Computed values

cubic AlCoRuTa (F-43m) / SOGGA / formation enthalpy: -0.51 eV per atom
monoclinic B4SbAsP2 (Pm), 1/1 superlattice / r²SCAN / formation enthalpy: -0.10 eV per atom
orthorhombic Pt3Rb2Se4 (Fmmm) / WC (remark: doubtful: it includes the strain energy of another functional's geometry) / formation enthalpy: -0.65 eV per atom
orthorhombic PtLaGe2 (Cmcm) / SevenNet-l3i5 (machine-learned potential) / G_H: 24.62 GPa / VRH Young's modulus: 67.67 GPa / highest Γ-point phonon frequency of the simulation cell: 227.3 cm-1 / Poisson's ratio (Hill): 0.374 / v_L (polycrystal): 3.647 km s⁻¹ / polycrystalline transverse sound velocity: 1.634 km s⁻¹
Ni3Sb (Pm-3m) / MS2 / DOS near E_F (about ±0.4 eV): 0.809 states/eV per atom
wurtzite SiC / GGA-PBEsol / atomic volume: 10.4 Å3/atom [observed: volume = 10.34 Å³/atom (diffraction)]
Hf2Ta2WRu (P4/mmm), 1 + 1 superlattice / r²SCAN / atomic volume: 17.8 Å3/atom
tetragonal FeMnTa8P2 (P422), 1/1 superlattice / MACE-MPA-0 (machine-learned potential) / formation enthalpy: -0.41 eV per atom
B2 AlRh / HSE / DOS near E_F (about ±0.4 eV): 0.212 states/eV per atom
orthorhombic PtNiYB2C (Cmme), 1/1 superlattice / HSE / atomic volume: 11.7 Å3/atom
orthorhombic AuPdV (Pmmm), 1/1 superlattice / vdW-DF-cx (remark: doubtful: it includes the strain energy of another functional's geometry) / formation enthalpy: -0.15 eV per atom
B2AsP (P-4m2), 2 + 2 superlattice / HSE / atomic volume: 12.5 Å3/atom